First-principles data

hexagonal GaTe (P6_3/mmc), applied [11-20]–[1-100] shear of +5.4% by HSE06+D3(BJ) => computed band gap 0.38 eV [experiment: GaTe (P63/mmc): smallest direct gap 1.45 eV (film, optical transmission)]
BaRhGe3 (Fmm2) by HSE06 => computed band gap 0.00 eV
LaRu2SiAs (I4mm), +0.5% biaxial strain in the (001) plane by HSE06 => computed band gap 0.00 eV
Nb3Mn2Pd (P4/mmm) by PBEsol => computed band gap 0.00 eV
BaZrN2 (P4/nmm) by LDA => computed band gap 0.97 eV [experiment: band gap 1.97 eV (polycrystal, optical absorption edge)]
GaAl2N2As (P21) by LDA => computed band gap 2.24 eV
La2AgF8 (C2/m) by mBEEF => computed band gap 0.00 eV
FrScSe2 (R-3m) by HISS => computed band gap 2.58 eV